Simulation summary

orthorhombic In₄N₃Sb in Pmm2 was studied in DFT (LDA), where its mean atomic volume equals 19 A^3/atom.
Within MS2, tetragonal Mo₃V in P4/mmm is found to have a mean atomic volume of 15 A^3/atom.
Ti3Mn in Immm was studied in DFT (r2SCAN), where its mean atomic volume equals 15 A^3/atom.
Within optB88-vdW, orthorhombic AlGa₃N₂P₂ in Cmm2 is found to have a mean atomic volume of 16 A^3/atom.
CaAuInGa in C2/m (at 4.5 GPa) was studied in DFT (r2SCAN), where its mean atomic volume equals 20 A^3/atom.
Within PBEsol+D3(BJ), monoclinic CdMgTe₂ in Cm is found to have a mean atomic volume of 32 A^3/atom.
Within DFT (PBEsol), orthorhombic AlSc₂N₃ in Immm (-0.5% uniaxial strain along [001]) is found to have a mean atomic volume of 10 A^3/atom.
In experiments on SiC (P3m1) at ambient pressure, the volume is 10.34 Å³/atom (diffraction). 10H-silicon carbide in P3m1 (at 16 GPa) was studied in Tersoff (force field), where its mean atomic volume equals 10 A^3/atom.